Simulation summary

Task: estimate the r²SCAN result for TiKSiO₄F (No. 33).
Answer: bulk modulus 79 GPa

Q: What does r²SCAN+rVV10 give for Si₂TeS (No. 1)?
A: The bulk modulus is 27 GPa.

Task: estimate the r²SCAN result for BeV4Se7S (R3m).
Answer: bulk modulus 68 GPa

Task: estimate the r²SCAN result for V₂CH (No. 166).
Answer: bulk modulus 243 GPa

Task: estimate the r²SCAN result for TiLaS₃ (No. 62).
Answer: bulk modulus 84 GPa

Task: estimate the r²SCAN+U result for ZnMo2O4 (Imma).
Answer: bulk modulus 166 GPa

Q: What does r²SCAN give for GaInPtSr₂As₃ (No. 156)?
A: The bulk modulus is 63 GPa.

Task: estimate the r²SCAN result for W₆BaBr₃Cl₁₁ (No. 4).
Answer: bulk modulus 6 GPa

Q: What does r²SCAN give for SnHgF₆ (No. 148)?
A: The bulk modulus is 21 GPa.

Task: estimate the GGA-PBEsol result for AlPd₄Li₃ (No. 229).
Answer: bulk modulus 113 GPa

Q: What does r²SCAN give for SnNiMn (No. 63)?
A: The bulk modulus is 119 GPa.

Task: estimate the r²SCAN+rVV10 result for Ta5W4Sb3 (P42/mmc).
Answer: bulk modulus 233 GPa

Q: What does r²SCAN give for NiCoZr₂GeSb (No. 160)?
A: The bulk modulus is 144 GPa.

Q: What does r²SCAN give for NbRaO₃ (No. 194)?
A: The bulk modulus is 129 GPa.

Task: estimate the r²SCAN+rVV10 result for SrMg2As2 (P-3m1).
Answer: bulk modulus 53 GPa

Task: estimate the r²SCAN result for IrNa₃B (No. 129).
Answer: bulk modulus 21 GPa

Task: estimate the r²SCAN+rVV10 result for CdBe2Te3 (Cmc21).
Answer: bulk modulus 54 GPa

Task: estimate the GGA-PBEsol result for Ru₂NbTi (No. 123).
Answer: bulk modulus 246 GPa

Task: estimate the r²SCAN+rVV10 result for In₅As₃S₃ (No. 25).
Answer: bulk modulus 37 GPa

Q: What does r²SCAN+rVV10 give for magnesium thioaluminate (No. 227)?
A: The bulk modulus is 89 GPa.

Q: What does r²SCAN+U give for tetragonal V₂O₅P?
A: The bulk modulus is 174 GPa.

Q: What does GGA-PBEsol give for Ta4CN3 (P-3m1)?
A: The bulk modulus is 353 GPa.

Task: estimate the r²SCAN result for TaInPtO₆ (No. 102).
Answer: bulk modulus 230 GPa

Q: What does r²SCAN+rVV10 give for Tb₂BaS₄ (No. 62)?
A: The bulk modulus is 65 GPa.

In experiments on MnN (I4/mmm), the bulk modulus is 173 GPa (powder, X-ray diffraction in a diamond anvil cell).
Q: What does r²SCAN give for rock-salt MnN (Fm-3m)?
A: The bulk modulus is 204 GPa.

Q: What does r²SCAN+rVV10 give for LiDy4MgHfTaO12 (P-1)?
A: The bulk modulus is 149 GPa.

Q: What does r²SCAN+D4 give for Pt₃Te (No. 139)?
A: The bulk modulus is 68 GPa.

Task: estimate the r²SCAN result for Os₂Y₅Si (No. 140).
Answer: bulk modulus 67 GPa

Q: What does r²SCAN+rVV10 give for Bi₂CdMgLi₂ (No. 115)?
A: The bulk modulus is 37 GPa.

Q: What does r²SCAN give for Al₃S₄ (No. 227)?
A: The bulk modulus is 91 GPa.

Q: What does r²SCAN+U give for FeMnO₃ (No. 2)?
A: The bulk modulus is 189 GPa.

Q: What does r²SCAN+rVV10 give for Lu₃As₂Se (No. 71)?
A: The bulk modulus is 91 GPa.